Formula & Symmetry & System & lab value & Method & Cell volume per atom [Å3/atom] \\
\hline
eta-Cu2In & P63/mmc & at 6 GPa & - & DFT-PBE & 14.7 \\
wurtzite carborundum & - & - & volume 10.34 Å³/atom (diffraction) & DFT (LDA) & 10.1 \\
Si8C7Ge & Pm, No. 6 & - & - & PET-OMAD-S (machine-learned potential) & 11.4 \\
ordered Mg0.5Zn0.5O & P3m1, No. 156 & +1.2% uniaxial strain along [0001] & - & PET-OMAD-S+D3(BJ) (machine-learned potential) & 11.7 \\
carbon dioxide & P6_322, No. 182 & - & CO2 (Pa-3): volume 14.82 Å³/atom (150 K, diffraction) & DFT-PBEsol & 8.7 \\
stannite-type copper cadmium tin selenide & - & - & volume 24.26 Å³/atom (diffraction) & PET-OMat-S (machine-learned potential) & 25.3 \\
gray arsenic & - & - & volume 21.53 Å³/atom (diffraction) & DFT-PBEsol & 20.9 \\
W3Mo5 & Cmm2 & - & - & DFT-PBEsol & 15.5 \\